RbTlSe [P3m1] by r²SCAN+rVV10 => volume 36 Å^3/atom
Na$_{2}$Mo$_{3}$Te$_{3}$O$_{16}$ [C2, monoclinic] by r²SCANh => volume 14 Å^3/atom; vs experimental value: volume = 14.07 Å³/atom (293 K, diffraction)